Computed values

r2SCAN+D3(BJ)-ATM run on clinopyroxene NaScGe₂O₆, (001) slab, thickness t = 5.3 Å finished: calculated energy gap = 2.89 eV
HSE run on monoclinic gallium aluminum antimonide Ga₃AlSb₄ (Pm), Cd-on-Al substitution, 1 out of 4 finished: substitution energy E_sub = 0.95 eV
PBEsol+DMFT run on tetragonal intermetallic FePd₂Au (P4/mmm) finished: max. long-lived d moment (PM state) = 2.864 μ_B, largest equal-time local magnetic moment of any d shell = 2.994 μ_B
HSE run on rhombohedral intermetallic ScPd₄Ga₂Al (R-3m) finished: calculated energy gap = 0.00 eV
HSE run on tetragonal intermetallic ScPt₂Ag (I4/mmm) finished: average DOS within approximately ±0.4 eV of the Fermi level = 0.272 states/eV per atom
PET-MAD-S 1.6 (machine-learned potential) run on Pd4Pt4Si (Cm) finished: atomic volume = 14.8 Å³ per atom
r²SCAN run on orthorhombic intermetallic Nb₆Mo₅Ru (Immm), (001) slab, thickness t = 13.5 Å finished: surface energy per unit area = 2.85 J/m2
optPBE-vdW run on rhombohedral GeI₂ (R-3m), Te-on-I substitution (site 2 of 3), doped with 16.7% tellurium finished: calculated largest gap near E_F = 1.175 eV, calculated energy separation between the highest filled and lowest empty states = 0.000 eV; vs observed: undoped GeI2 (P-3m1): band gap 2.59 eV (optical measurement)
r2SCAN+D3(BJ) run on orthorhombic TiBr₂I (Ama2) (remark: doubtful) finished: spin polarisation in the vicinity of the Fermi level = 25.34 %
LDA run on tetragonal InGa₂As₂Sb (I-4m2), (100) slab, thickness t = 10.5 Å finished: E_vac − E_CBM = 4.29 eV
HSE run on tetragonal intermetallic BaAgSn (P4/nmm) finished: calculated energy gap = 0.00 eV
optB88-vdW run on La2In3Al (Fmmm) finished: average DOS within approximately ±0.4 eV of the Fermi level = 0.580 states/eV per atom
PBEsol+DMFT run on tetragonal intermetallic HfPd₂In (P4/mmm) finished: max. long-lived d moment (PM state) = 0.019 μ_B, largest equal-time local magnetic moment of any d shell = 0.776 μ_B, quasiparticle mass renormalization = 1.011
mBEEF run on Ru4RhAl5 (P4/mmm), (101) surface, 8.7 Å film (remark: doubtful: it includes the strain energy of another functional's geometry) finished: surface energy per unit area = 2.76 J/m2
HSE run on tetragonal intermetallic Nb₃Mo₂ (I4/mmm), Fe-on-Mo substitution, 1 out of 10 finished: average DOS within approximately ±0.4 eV of the Fermi level = 0.587 states/eV per atom
mBJ run on alpha-Al₂O₃ (R-3c), Au-on-Al substitution, 1 out of 16 finished: net spin magnetization integrated over the cell = 2 μ_B, maximum spin magnetic moment on a single atom = 0.906 μ_B
r²SCAN run on hexagonal intermetallic Y₃RhIn₂Al₃ (P-62m), (10-10) slab, thickness t = 6.2 Å finished: average nearest-neighbour interatomic distance = 2.751 Å, film thickness t from the outermost nuclear positions = 4.795 Å, minimum nearest-neighbour distance = 2.645 Å
HISS run on orthorhombic Ti₃CN₂ (Cmcm), (001) slab, thickness t = 8.5 Å (remark: doubtful: it includes the strain energy of another functional's geometry) finished: surface energy per unit area = 1.59 J/m2
GGA-PBEsol run on orthorhombic Li₆Be₃Si₂Ge (Imm2) (remark: doubtful: the gap is so narrow that the bands may be inverted) finished: electron effective mass = 0.44 m₀
HSE06+D3 run on tetragonal PH₄Br (P4/nmm), 2D form, 3-layer stack finished: thickness between the outermost atoms = 13.02 Å, average spacing between neighboring layers = 4.302 Å
HSE06+D3(BJ) run on monoclinic TiSnS₃Se (Cm), 2D form, 1-layer finished: calculated lowest direct bandgap = 1.355 eV
rev-vdW-DF2 run on rhombohedral copper oxide CuO₂ (R-3m) finished: average DOS within approximately ±0.2 eV of the Fermi level = 0.927 states/eV per atom, mean Fermi velocity ⟨v_F⟩ = 2.197 10⁵ m/s
PET-OMat-S (machine-learned potential) run on rhombohedral rubidium magnesium antimonide RbMg₄Sb₃ (R-3m), neutral Sb vacancy defect (4-fold site), pure-element reservoirs, 32-atom supercell finished: formation enthalpy = 2.18 eV
LDA run on monoclinic Ge₂Sb₂SeTe₄ (Cm), (010) slab, thickness t = 11.8 Å finished: E_vac − E_CBM = 4.05 eV